Calculated properties

Hf3Au5 in P4/mmm, #123 was studied in r2SCAN-L (remark: doubtful: it includes the strain energy of another functional's geometry), where its ΔH_f equals -0.5 eV atom⁻¹. Within HSE06 hybrid DFT, a (100) film of TaCoNi2 (about 7 Å thick) is found to have a calculated bandgap of 0.0 eV. Nb substituting for As in TaAs in I41md (1 in 18) was studied in r2SCAN+rVV10+SOC (remark: doubtful: it includes the strain energy of another functional's geometry), where its ΔE_sub equals 4.1 eV. Sc2ZrAlSi in P4/mmm, #123 was studied in LAK, where its calculated bandgap equals 0.0 eV. Within TASK, orthorhombic magnesium silicon nitride is found to have a calculated largest E_g near the Fermi energy of 5.973 eV and a calculated HOMO-LUMO gap of 5.973 eV. When it is measured, the band gap is 5.6 eV (wurtzite-type superstructure, orthorhombic, powder, X-ray absorption and emission spectroscopy). A neutral Ni-on-Fe antisite (next to 3 Fe, 8 Ni and 1 Pd) in Fe4PdNi7 in P-1 (24-atom cell) was studied in HSE06 hybrid DFT, where its DOS near E_F (about ±0.4 eV) equals 0.290 states/eV per atom, its electron spin polarization in an energy window around E_F equals -31.16 %, its total spin moment per cell equals 35.62 μB and its largest local magnetic moment (spin contribution) equals 3.425 μB. Within GGA-PBEsol, a neutral oxygen vacancy (V(O)) (site 8 of 8) in BiTeO4 in Cc, #9 (24 atoms per supercell, pure elements as reference) is found to have a formation energy of 1.8 eV. Within GGA-PBEsol, the (11-20) surface of IrCo2Pt in R-3m (7.9 Å film) is found to have a net spin moment of 1.1 μB per atom.